Calculations on Y₃BiO₄Se₂ (Amm2) (+1% biaxial strain in the (010) plane) with GGA-PBEsol yield a volume of 17.6 Å³/atom.
Calculations on 4H-silicon carbide (-0.5% biaxial strain in the (0001) plane) with LDA yield a volume of 10.0 Å³/atom. When unstrained SiC (R3m) is measured, the volume is 10.33 Å³/atom (diffraction).
Calculations on VPt₂Si₃ (Pmc2₁) (+2.4% biaxial strain in the (001) plane) with GGA-PBEsol yield a volume of 14.6 Å³/atom.
With MACE-MPA-0 (machine-learned potential), we obtain for GaAlO3 (R3m) (+2% biaxial strain in the (0001) plane) a volume of 10.2 Å³/atom.
With rev-vdW-DF2, we obtain for Sn₈C₇Ge (P3m1) (+1.6% biaxial strain in the (0001) plane) a volume of 18.0 Å³/atom.
Calculations on t-hafnium dioxide (+0.75% biaxial strain in the (001) plane) with PET-OMAD-S (machine-learned potential) yield a volume of 11.0 Å³/atom. Experimentally, unstrained HfO2 (P21/c) has a volume of 11.53 Å³/atom (diffraction).
Calculations on Ca4Cl5F3 (P-43m) with PET-MAD-S 1.6 (machine-learned potential) yield a volume of 21.1 Å³/atom.
Calculations on PbZn₂PAs (P4mm) with GGA-PBEsol yield a volume of 23.1 Å³/atom.